Computed values

Within rSCAN, Re1 Ru2 in P63/mmc, No. 194 is found to have a theoretical electronic band gap of 0.00 eV.
Within DFT-r2SCAN, Cs2SnHgCl6 in R-3 is found to have a Debye temperature derived from elastic moduli of 155.9 K.
Cd1 S3 Zn2 in Cc, No. 9 (pressurized to 2 GPa) was studied in DFT (LDA), where its cell volume per atom equals 20.0 Å3/atom.
As measured, Mg1 O3 Zn2 (alloy, P63mc) has a band gap of 3.99 eV (film, optical transmission). Within DFT-r2SCAN, Mg1 O3 Zn2 in I4/mmm, No. 139 (+2.25% biaxial strain in (001), no Poisson relaxation) is found to have a theoretical minimum vertical band gap of 3.074 eV.
Al1 Cr1 Ni1 Ti1 in F-43m, No. 216 (uniaxial strain ∥ [001]: +2.4%) was studied in WC, where its magnetic moment per atom equals 0.39 μB/atom.
Ga4 In2 S3 Se2 Te1 in Cm, No. 8 was studied in r²SCAN+D3(BJ), where its orientationally averaged effective hole mass (harmonic average) equals 0.671 m_0, its highest Γ-point phonon frequency of the simulation cell equals 338.6 cm^-1 and its E_mix (ref. InGa2Te2Se and InGa2S2Se, both Cm) equals 4.588 meV per atom.
In the lab, Sc2O3 (Ia-3) shows an electronic permittivity of 4 (from n squared). In the lab, Sc2O3 (cubic, Ia-3) shows a refractive index of 1.9943 (at 589 nm). monoclinic Sc2O3 was studied in DFT-PBEsol, where its lowest zone-centre optic mode frequency (negative when imaginary) equals 115.5 cm^-1, its mean electronic dielectric constant ε∞ equals 5.067 and its n_avg (long-wavelength limit, mean over directions) equals 2.251.
Within DFT-r2SCAN, Co1 Hf1 In1 Ir1 in Imm2, No. 44 is found to have an a-axis lattice constant of 4.515 angstrom, a b of 4.516 angstrom, a unit-cell parameter c of 6.387 angstrom, a crystallographic density Dx of 13.88 g/cm³, an average nearest-neighbour interatomic distance of 2.765 angstrom and a mean interatomic distance between hafnium and its 8 nearest neighbouring atoms of 2.766 angstrom.